First-principles data

CoPdSi in P-62m, spins ferromagnetic by r²SCAN -> total magnetic moment per atom 0.38 μ_B/atom
Fe₂BiScO₆ in R3, No. 146 by PBEsol -> total magnetic moment per atom 0.60 μ_B/atom
KGe3VO9 in P-6c2 by PBE+U -> total magnetic moment per atom 0.00 μ_B/atom
Co₂ScKO₆ in P4/mmm, No. 123 by PBEsol -> total magnetic moment per atom 0.25 μ_B/atom
InCo3BiS2 in R-3m, +1.5% biaxial strain in the (0001) plane by PBE -> total magnetic moment per atom 0.13 μ_B/atom
Ni₅PdFeMn in P4/mmm, No. 123, -1.6% biaxial strain in the (100) plane by PBEsol -> total magnetic moment per atom 1.22 μ_B/atom
MnGeSb₂TeSe₄ in Cm, No. 8 by r²SCAN -> total magnetic moment per atom 0.56 μ_B/atom
Ba2RuTaO6 in Fm-3m by r²SCAN -> total magnetic moment per atom 0.10 μ_B/atom
CrGeTe₃ in R3̄, No. 148 by TASK -> total magnetic moment per atom 0.60 μ_B/atom [experiment: saturation moment per atom = 0.6 μB (layered van der Waals honeycomb, single crystal, 2 K, isothermal magnetization)]
VMoS₄, atomically thin sheet, on the lattice of HfVS4 by r²SCAN -> total magnetic moment per atom 0.50 μ_B/atom
Sn₆Mn₆Hf in P6/mmm, No. 191, +0.75% biaxial strain in the (0001) plane by WC -> total magnetic moment per atom 1.04 μ_B/atom
CuSn₃O₄ in P4mm, No. 99, -2.4% biaxial strain in the (100) plane by r2SCAN+rVV10 -> total magnetic moment per atom 0.12 μ_B/atom